Q: What does DFT-r2SCAN give for ordered Cd₀.₅Hg₀.₅S (P-4m2) (at 8 GPa) (remark: without LO-TO splitting)?
A: The highest optical phonon frequency at Γ is 322 1/cm.

Task: estimate the LAK result for Ir1 Pt2 Si3 (P4/mmm).
Answer: calculated band-gap energy 0.00 eV

Q: What does DFT-HSE06 give for Fe1 Nb1 Ni1 Si2 (I-4m2)?
A: The N(E) within ~0.2 eV of EF is 0.380 states/eV per atom, the G_Hill is 116.5 GPa, the E_Hill is 297.6 GPa, the C11 is 358.1 GPa, the C12 is 157.6 GPa and the C13 is 147.2 GPa.

Q: What does DFT-r2SCAN give for Cu1 Nb2 Sb3 (P-4m2) (+1.5% uniaxial strain along [001], other dimensions held)?
A: The mean NN distance is 2.797 Å, the shortest Nb–X distance (X in the first shell) is 2.865 Å and the maximum first-shell bond length around niobium is 3.052 Å.

Task: estimate the DFT-PBEsol result for ordered Sn₀.₄Si₀.₃Ge₀.₃ (Cm).
Answer: frequency of the highest optical mode at Γ in the computed cell 379.3 1/cm and formation energy referenced to the C2/m phases of Sn₂Si₃ and Sn₂Ge₃ 8.073 meV per atom

Task: estimate the DFT-HSE06 result for NiAs-type AlAs (P63/mmc) (+2.4% biaxial strain in the (0001) plane) (remark: without LO-TO splitting).
Answer: highest optical phonon frequency at Γ 416 1/cm
Experimentally, unstrained AlAs (zinc blende, F-43m) has a highest zone-centre phonon of 363 cm⁻¹ (Raman).

Q: What does DFT (LDA) give for Bi2OSe2 (C2/m)?
A: The E_form is -0.57 eV atom⁻¹.

Q: What does DFT-PBEsol give for La2 Mg1 O6 Si1 (R-3)?
A: The directional harmonic mean hole mass ⟨1/mh*⟩⁻¹ is 1.758 mₑ, the C11 is 257.6 GPa, the C12 is 163.6 GPa, the C13 is 101.4 GPa and the C33 is 352.7 GPa.

Q: What does DFT-HSE06 give for Mg1 Pt1 Si2 Sr1 (F222)?
A: The volume per atom is 19.3 Å³/atom.

Task: estimate the DFT-PBEsol result for Hg5 Se7 Zn2 (I-4m2).
Answer: G_Hill 17.06 GPa, E_Hill 46.37 GPa, C11 81.69 GPa, C12 33.17 GPa, C13 48.69 GPa and C33 69.35 GPa

Q: What does DFT-PBEsol give for C3 N3 Ti5 V1 (P3m1)?
A: The lowest optical phonon frequency at Γ (imaginary shown as negative) is 130.2 1/cm.

Task: estimate the DFT-HSE06 result for Ag1 Ba1 Cu1 Ge1 Sn1 (Imm2).
Answer: volume per atom 23.7 Å³/atom